First-principles data

B₄N₃P [P3m1] was studied in HISS, where its computed band gap E_g equals 0.00 eV.
Within r2SCAN, LiAu2Sn [Fm-3m] is found to have a density of 11.92 g cm⁻³, an average nearest-neighbor distance of 2.865 Å, an a-axis lattice constant of 6.616 Å and an average distance from the Li site to its 8 nearest neighbors of 2.865 Å.
Na₃H₂F [P3̄m1] was studied in PBEsol+D3(BJ) (remark: doubtful: it includes the strain energy of another functional's geometry), where its ΔH_f equals -1.11 eV atom⁻¹.
In₄AsPBi₂ [I4̄] (biaxially strained by -0.75% in the (001) plane) was studied in sX-LDA, where its computed band gap E_g equals 0.00 eV.
Within PBEsol, SrIr3Ga2 [P6/mmm] is found to have an atomic volume of 17.4 Å^3/atom.
Hf₃ZnCd₂Ga₆ [C2/m] was studied in PBEsol, where its atomic volume equals 17.0 Å^3/atom.
Within PBEsol, KScO₂ [P6₃/mmc] is found to have an atomic volume of 13.5 Å^3/atom.
SrRhGa [P4/nmm] (biaxially strained by -0.75% in the (001) plane) was studied in PBEsol, where its atomic volume equals 23.0 Å^3/atom.
Within r2SCANh, Mg₃ZnO₄ [P6̄m2] (uniaxial strain ∥ [112̄0]: +3%) is found to have a computed minimum direct energy gap of 4.142 eV.
Within PBEsol, HfZrCoNi [Amm2] is found to have an atomic volume of 15.7 Å^3/atom.
Within SOGGA11, Co2Pt [P-3m1] is found to have a net magnetization of 1.25 μ_B/atom.
Zr2SnS5Te [P1] was studied in rVV10 (remark: doubtful: the gap is so narrow that the bands may be crossed or inverted), where its computed minimum direct energy gap equals 0.572 eV.
NbPtS2Se2 [P-3m1] was studied in BEEF-vdW (remark: doubtful: it relaxed to a cell whose proportions differ from the given one's by over 8%), where its single-crystal elastic constant C33 equals 12.69 GPa, its single-crystal elastic constant C44 equals 2.95 GPa and its Poisson's ratio (Voigt–Reuss–Hill average) equals 0.255.
Ag₅In [P6̄2m] was studied in r2SCAN+rVV10, where its ΔH_f equals -0.04 eV atom⁻¹.
Sr₃Bi₂Se₆ [R3̄m] (uniaxial strain ∥ [11̄00]: -0.5%) was studied in r2SCAN+D3(BJ), where its lowest zone-center optical phonon frequency (negative if imaginary) equals 22.83 1/cm.
Within HSE06, TiCo₂Ge [Fm3̄m] (biaxially strained by +2% in the (110) plane) (remark: doubtful) is found to have a density of states N(E) averaged over approximately E_F ± 0.2 eV of 0.115 states/eV per atom, a spin polarization near E_F of 97.23 % and a largest local spin magnetic moment μ_spin of 1.414 Bohr magnetons.
Within PBEsol, L12 PtAu₃ is found to have a lowest zone-center optical phonon frequency (negative if imaginary) of 95.97 1/cm, a λ of 0.169 and an electronic mean free path ℓ at 300 K of 26.80 nm.
Within r2SCAN+D3(BJ), TaAu₆Al [P4/mmm] is found to have an atomic volume of 17.1 Å^3/atom.
WCoPt [Imm2] was studied in HISS, where its computed band gap E_g equals 0.00 eV.
Within PBEsol, RhAl3 [Pm-3n] is found to have a density of states N(E) averaged over approximately E_F ± 0.2 eV of 0.170 states/eV per atom, a Voigt–Reuss–Hill shear modulus of 94.18 GPa, an E_VRH of 232.4 GPa, a single-crystal elastic constant C11 of 295.4 GPa, a single-crystal elastic constant C12 of 70.66 GPa and a single-crystal elastic constant C44 of 83.68 GPa.
Within SCAN+rVV10, SbAsO₄ [I4₁/a] is found to have a CBM effective mass of 0.56 mₑ.
MoPt2Au [P4/mmm] was studied in LDA, where its density of states N(E) averaged over approximately E_F ± 0.2 eV equals 0.616 states/eV per atom and its mean carrier speed at the Fermi energy equals 4.962 10⁵ m/s.
As measured, MgCO3 (R-3c) at ambient pressure has a highest zone-centre phonon of 1446 cm⁻¹ (single crystal, Raman). magnesite (MgCO3) [R-3c] (at 10 GPa) was studied in r2SCAN (remark: without LO-TO splitting), where its highest Γ-point phonon frequency equals 1504 1/cm.
Li₂SrI₄ [C2/m] (lattice fixed to that of Li₂CaI₄) was studied in LC-ωPBE, where its computed minimum direct energy gap equals 9.956 eV.
Within PET-MAD-S 1.6 (machine-learned potential), TaW₂MoP₄ [Amm2] is found to have a Voigt–Reuss–Hill shear modulus of 123.7 GPa, an E_VRH of 310.7 GPa, a Poisson's ratio (Voigt–Reuss–Hill average) of 0.256, a speed of sound (longitudinal, polycrystalline) of 5.914 km/s, a polycrystalline transverse sound velocity of 3.388 km/s and a Debye temperature (elastic) of 456.4 K.
In experiments on Ca4LaB3O10 (Cm) at ambient pressure, the volume is 13.01 Å³/atom (diffraction). Within MACE-MPA-0 (machine-learned potential), Ca₄LaB₃O₁₀ [Cm] (pressure: 10 GPa) is found to have an atomic volume of 12.1 Å^3/atom.
Within PET-OMAD-S (machine-learned potential), In₂Al₄P₅Bi [P3m1] is found to have a lowest zone-center optical phonon frequency (negative if imaginary) of 28.19 1/cm.
Ti₂Ru₃P₂ [R3m] was studied in PBEsol+U, where its atomic volume equals 13.9 Å^3/atom.
SrCuGe [P63/mmc] was studied in PBEsol, where its density of states N(E) averaged over approximately E_F ± 0.2 eV equals 0.803 states/eV per atom.
Within MACE-MPA-0 (machine-learned potential), Sc₄TiC₄ [I4/m] is found to have a bulk modulus K of 131 GPa.
Within r2SCAN, K₂CdSnS₄ [I4̄2m] (pressure: 1.5 GPa) is found to have a ΔV/V of -4.981 %.
LiRuBr₄ [I4̄] was studied in r2SCAN (remark: doubtful: a missing or small moment may come from starting with too little spin, or none), where its lowest zone-center optical phonon frequency (negative if imaginary) equals -148.9 1/cm.